Computed values

body-centered cubic silver by r2SCAN+D3(BJ) -> V/N 17.0 Å³ per atom [lab value: Ag (Fm-3m): volume = 16.87 Å³/atom (diffraction)]
PdIn (Pm-3m), +1.5% biaxial strain in the (111) plane by PET-OMAD-S (machine-learned potential) -> V/N 17.4 Å³ per atom